At the r2SCAN meta-GGA level, the neutral Zr vacancy in Hf3ZrMoWN6 in R3, rhombohedral (48-atom supercell) shows a density of states within about 0.4 eV of the Fermi level of 0.384 states/eV per atom. According to PBE+D3(BJ), Ga2TeSe in P-6m2, hexagonal has a calculated band gap of 0.18 eV. Experimentally, GaTe0.5Se0.5 (alloy, monoclinic, C2/m) has a band gap of 1.8 eV (nanostructure, photoluminescence). At the GW (G₀W₀@PBE) level, rock-salt sodium hydride shows a calculated band gap of 6.12 eV. According to HSE06 hybrid DFT, the (010) surface of Ga3P2Sb in Imm2 (6.1 Å film) has an ionization potential of 4.76 eV. According to SCAN, SrCaPd2In in Cc, monoclinic has a density of states within about 0.4 eV of the Fermi level of 0.411 states/eV per atom. According to MACE-MPA-0 (machine-learned potential), Fe2Co3PtNi2 in Pmmm has a shear modulus (Hill average) of 92.16 GPa, a Young's modulus (Hill average) of 239.2 GPa and a Poisson's ratio (Hill average) of 0.297. At the DFT (PBE) level, FePdSn2Pb2 in C2, monoclinic (remark: doubtful: it includes the strain energy of another functional's geometry) shows a formation energy of 0.00 eV/atom. According to DFT (PBE), Zn4SO3 in P-43m, cubic has an elastic Debye temperature of 379.5 K. At the DFT (PBEsol) level, TiIrO4 in Cmmm, orthorhombic shows a volume of 10.6 Å³/atom. According to rVV10, NbMoTe4 in P-6m2, hexagonal has a lattice constant a of 3.691 Å and a lattice constant c of 13.82 Å. According to WC, a (0001)-oriented Na3As-type rubidium arsenide surface in P6_3/mmc, hexagonal (thickness t = 10.9 Å) has an ionization potential of 0.84 eV. At the PET-OMat-S (machine-learned potential) level, the neutral Si vacancy in willemite-II silicon nitride (28-atom host supercell, N-rich regime) shows a formation energy of 7.61 eV. At the DFT-LDA level, RbAlHf2O6 in P4/mmm, tetragonal shows a volume of 13.8 Å³/atom. At the GFN1-xTB (tight binding) level, a substitutional Sc impurity at the Ti site in TiMoS4 in P-6m2, hexagonal (1 out of 4) (remark: doubtful: it relaxed to a cell whose proportions differ from the given one's by over 8%) shows a density of states within about 0.4 eV of the Fermi level of 0.432 states/eV per atom. According to DFT (PBEsol), a substitutional Y impurity at the La site in LaTiNO2 in I2_12_12_1, orthorhombic (1 out of 6) has a calculated widest gap near the Fermi level of 1.447 eV and a calculated gap between filled and empty levels of 1.447 eV. At the MACE-MPA-0 (machine-learned potential) level, Sc2MgO4 in Fd-3m, cubic shows a formation energy of -3.43 eV/atom.